Computed values

We ran GGA-PBE on Al₄AsP₃ (P4̄3m) (+1.5% biaxial strain parallel to (111), zero out-of-plane strain) (remark: without LO-TO splitting) and found that its highest zone-center phonon is 403 cm⁻¹. Measurements on unstrained Al2O3 (corundum, R-3c) find a highest zone-centre phonon of 751 cm⁻¹ (ceramic, Raman backscattering). When Al₂O₃ (R3m) ((0001) biaxial strain, ε = -0.75%) is calculated with rigid-ion Morse (force field) (remark: without LO-TO splitting), the highest zone-center phonon is 888 cm⁻¹. We ran rigid-ion Morse (force field) on SrAl2SnO6 (R32) (remark: without LO-TO splitting) and found that its highest zone-center phonon is 877 cm⁻¹. In the lab, OPt (P42/mmc) shows a highest zone-centre phonon of 657 cm⁻¹ (B1g, highest of Raman-active modes only, Raman scattering). When PtS-type OPt is calculated with AM05 (remark: without LO-TO splitting), the highest zone-center phonon is 636 cm⁻¹. When Ag₂NbO₆Ta (R3) is calculated with RPBE (remark: without LO-TO splitting), the highest zone-center phonon is 869 cm⁻¹. We ran optB88-vdW on SiSn (P6₃mc) (remark: without LO-TO splitting) and found that its highest zone-center phonon is 335 cm⁻¹. We ran GGA-PBEsol on CV₂ (Fd3̄m) (remark: without LO-TO splitting) and found that its highest zone-center phonon is 759 cm⁻¹. When K5CuS3 (P-62m) is calculated with PET-MAD-S 1.6+D3(BJ) (machine-learned potential) (remark: without LO-TO splitting), the highest zone-center phonon is 287 cm⁻¹.